Computed values

crystal & symmetry & case & functional & remark & result & lab value \\
\hline
ZrTiSi2 & Pmn21 & (100) surface, 9.2 Å film & DFT-PBE & - & calculated band gap 0.0 eV & - \\
(11$\bar{2}$0) rhombohedral ScAlO$_{3}$ surface & R3c & 7.6-Å-thick slab & RPBE & - & electron affinity 2.6 eV & - \\
trigonal Mg$_{3}$ZnCd$_{2}$Te$_{6}$ & P31m & - & DFT-PBEsol & doubtful & static permittivity 10 & - \\
(11$\bar{2}$0) ZnO surface & - & 6.6-Å-thick slab & HSE06@PBE & - & calculated smallest direct gap 3.099 eV & bulk ZnO (P63mc): band gap = 3.37 eV (300 K) \\
(11$\bar{2}$0) rhombohedral LiNbO$_{3}$ surface & R3c & 7.7-Å-thick slab & DFT-PBEsol & - & electron affinity 4.3 eV & LiNbO3 (R3c): electron affinity = 1.5 eV \\
rhombohedral WSSe & R3m & ultrathin sheet, thickness of 3 layers & LDA (VWN) & - & calculated smallest direct gap 0.761 eV & WSSe (alloy, P63/mmc): optical gap = 1.77 eV (1 layer, micro-photoluminescence peak) \\
zinc-blende CdSe & - & - & DFT-r2SCAN & - & highest zone-centre vibration of the computed cell 180.3 cm⁻¹ & - \\
Cd3CoS4 & Amm2 & - & DFT-r2SCAN & - & largest spin moment on one atom 2.505 μB & - \\